Computed values

| Formula | Symmetry | lab value | Functional | Result |
|---|---|---|---|---|
| ordered BaZrSe0.5S2.5 | Pmc21, no. 26 | - | r²SCAN+rVV10 | enthalpy of formation -2.12 eV/atom |
| cesium borohydride | F-43m, no. 216 | - | r²SCAN+rVV10 | shear modulus μ 7 GPa; Young's modulus E 18 GPa |
| ReB3O8 | Amm2 | - | r2SCAN | average volume per atom 12.4 A^3/atom |
| Ag3AsS3 | R3c | formation enthalpy = -111 kJ/mol (by high-temperature calorimetry) | r²SCAN+rVV10 | enthalpy of formation -0.15 eV/atom |